Within PBEsol+D3(BJ), cubic strontium fluoride in Fm-3m, #225 is found to have a calculated E_g (direct) of 7.079 eV. Within GW (G₀W₀@PBE), rutile-type silica is found to have a calculated E_g (direct) of 8.240 eV. Experimentally, it has an optical gap of 8.75 eV (single crystal, 290 K, optical absorption threshold). cubic BAs in F-43m (-1.2% biaxial strain in the (111) plane) was studied in GW (G₀W₀@PBEsol), where its calculated E_g (direct) equals 3.907 eV. Experiment gives unstrained BAs (zinc blende, F-43m) a smallest direct gap of 4.12 eV (300 K, spectroscopic ellipsometry). ordered Ga0.5Al0.5Sb in P-4m2, #115 was studied in HSE06@PBE, where its calculated E_g (direct) equals 1.290 eV. Within HSE06@PBE, rocksalt cesium bromide in Fm-3m, #225 is found to have a calculated E_g (direct) of 5.557 eV. In experiments on CsBr (CsCl type, Pm-3m), the band gap is 7.3 eV (mostly low-temperature values). Within HSE06@PBE, wurtzite gallium arsenide is found to have a calculated E_g (direct) of 1.241 eV. Measurements on GaAs (zincblende, F-43m) find a band gap of 1.42 eV (297 K, earlier measurement quoted from literature). cesium hexafluorogermanate in Fm-3m, #225 was studied in HSE06@PBE, where its calculated E_g (direct) equals 8.690 eV. Within DFT (PBE), ordered In0.5Ga0.5N in P3m1, #156 is found to have a calculated E_g (direct) of 0.200 eV. Experiment gives In0.5Ga0.5N (alloy, wurtzite, P63mc) a band gap of 1.75 eV (film, 295 K, optical absorption). Within PBE0@PBE, rocksalt barium sulfide is found to have a calculated E_g (direct) of 3.867 eV. Experiment gives it a smallest direct gap of 3.94 eV (NaCl structure, 2 K, at X). zincblende zinc oxide (+2.25% (001) biaxial strain) was studied in HSE06 hybrid DFT, where its calculated E_g (direct) equals 2.285 eV. Experimentally, unstrained ZnO (zinc blende, F-43m) has a band gap of 3.27 eV. Within AM05, cassiterite (tin dioxide) (-0.75% (001) biaxial strain) is found to have a calculated E_g (direct) of 0.359 eV. Measurements on unstrained SnO2 (P42/mnm) find a band gap of 3.5 eV (approximate). Within HSE06 hybrid DFT, marcasite iron disulfide in Pnnm, #58 (-1.5% uniaxial deformation along [001]) is found to have a calculated E_g (direct) of 2.790 eV. Within DFT (PBE), CuAu-ordered Ga0.5Al0.5N (under biaxial strain of +1% in the (001) plane, other dimensions fixed) is found to have a calculated E_g (direct) of 2.776 eV. Within GW (G₀W₀@PBE), zincblende zinc sulfide in F-43m, #216 (-0.5% uniaxial deformation along [111]) is found to have a calculated E_g (direct) of 3.355 eV. Experiment gives unstrained ZnS (sphalerite, F-43m) a band gap of 3.6 eV (at Γ). Within revPBE, B1 sodium fluoride (at a pressure of 4.5 GPa) is found to have a calculated E_g (direct) of 6.629 eV. As measured, NaF (Fm-3m) at ambient pressure has a band gap of 11.5 eV (approximate). Within r2SCAN+rVV10, fluorite calcium fluoride (under biaxial strain of -3% in the (001) plane, other dimensions fixed) is found to have a calculated E_g (direct) of 8.422 eV. In experiments on unstrained CaF2 (Fm-3m), the smallest direct gap is 12.1 eV (far-UV reflectance). zincblende aluminum phosphide (-1.5% (001) biaxial strain) was studied in DFT (PBEsol), where its calculated E_g (direct) equals 3.201 eV. As measured, unstrained AlP (F-43m) has a smallest direct gap of 3.6 eV (298 K, at zone centre). Within HSE06 hybrid DFT, half-Heusler yttrium platinum antimonide is found to have a calculated E_g (direct) of 1.020 eV. In experiments on it, the band gap is 0.16 eV (high-temperature resistivity). Within GW (G₀W₀@PBE), 3C-silicon carbide (+1.5% uniaxial deformation along [111]) is found to have a calculated E_g (direct) of 5.495 eV. Experiment gives unstrained SiC (3C, F-43m) a smallest direct gap of 5.8 eV (X5v-X1c critical point transition, assigned with band calculation, reflectivity). Within GW (G₀W₀@PBE), aluminum arsenide ([001] axis strained by +4.5%, remaining dimensions unchanged) is found to have a calculated E_g (direct) of 2.474 eV. Experimentally, unstrained AlAs (cubic, F-43m) has a smallest direct gap of 2.95 eV. TiPtSi in F-43m was studied in DFT-LDA, where its calculated E_g (direct) equals 1.678 eV. Within HSE06 hybrid DFT, ordered Ga0.5Al0.5P0.5Sb0.5 in Pmm2, #25 (-3.6% uniaxial deformation along [010]) is found to have a calculated E_g (direct) of 0.752 eV. Within DFT-LDA, ordered Mg0.5Zn0.5O in P-6m2, #187 (+1% (0001) biaxial strain) is found to have a calculated E_g (direct) of 2.092 eV. In experiments on Mg0.5Zn0.5O (alloy, P63mc), the band gap is 4.5 eV (film). hexagonal lanthanum oxysulfide was studied in HSE06@PBE, where its calculated E_g (direct) equals 4.781 eV. Within DFT (PBEsol), antifluorite sodium selenide is found to have a calculated E_g (direct) of 1.985 eV. aluminum nitride was studied in HSE06 hybrid DFT, where its calculated E_g (direct) equals 5.487 eV. In the lab, it shows a band gap of 6.2 eV (wurtzite, 298 K). Within GW (G₀W₀@PBE), boron nitride in P6_3/mmc, #194 is found to have a calculated E_g (direct) of 5.993 eV. When BN (hexagonal (layered), P63/mmc) is measured, the smallest direct gap is 6.42 eV (film, 300 K, photocurrent excitation spectroscopy). Within GW (G₀W₀@PBE), NaCl-type lithium iodide (+1% uniaxial deformation along [001]) is found to have a calculated E_g (direct) of 6.209 eV. Experiment gives unstrained LiI (Fm-3m) a band gap of 6.4 eV. zincblende cadmium sulfide in F-43m, #216 (at a pressure of 4 GPa) was studied in GW (G₀W₀@PBE), where its calculated E_g (direct) equals 2.081 eV. As measured, CdS (cubic, F-43m) at ambient pressure has a band gap of 2.5 eV (direct). K2PtBr4 in P4/mmm was studied in DFT-LDA, where its calculated E_g (direct) equals 1.256 eV. Within r2SCAN+D4, MgO in Fm-3m (+4.5% shear strain between [110] and [001]) is found to have a calculated E_g (direct) of 5.608 eV. Experiment gives unstrained MgO (rock-salt, Fm-3m) a band gap of 7.8 eV (approximate). Within GW (G₀W₀@LDA), antifluorite sodium telluride is found to have a calculated E_g (direct) of 3.366 eV.